Calculated properties

Crystal; Symmetry; Case; Functional; Atomic volume [Å3/atom]; lab value
LiTlMoO4; #8; -; DFT-r2SCAN; 17.9; -
Sn3Ir2Se3; R-3; -; DFT-PBE; 23.7; -
CaF2·6H2O; R-3; -; r2SCAN+D3; 7.6; -
HgBr2 (mercuric bromide); #36; -; r2SCAN+rVV10; 31.5; volume 32.73 Å³/atom (diffraction)
Re2Rh; #63; -; DFT-r2SCAN; 14.3; -
LiMn2TeO6; #34; -; DFT-r2SCAN; 11.0; -
Ni2Ga; #62; ISPIN = 1; DFT-PBE; 11.8; -
CuNb2Te4; #164; -; r2SCAN+D4; 24.2; -
Cs2SrI2Cl2; #139; -; r2SCAN+rVV10; 43.2; -
MnFe2TcO6; #146; -; r2SCAN+U; 10.7; -
MgBe2N2; #140; -; r2SCAN+rVV10; 11.5; MgBe2N2 (P-3m1): volume 7.70 Å³/atom (diffraction)
Cu5FeS4; #111; -; DFT-r2SCAN; 15.8; -
PtAs2 (platinum diarsenide); #205; -; DFT-PBEsol; 17.8; volume 17.70 Å³/atom (diffraction)
Ca2FeF6; #71; -; DFT-r2SCAN; 12.5; -
Na2Te; P63/mmc; -; DFT-r2SCAN; 27.7; Na2Te (Fm-3m): volume 32.42 Å³/atom (diffraction)
SbTeO5F; #74; -; DFT-r2SCAN; 16.5; -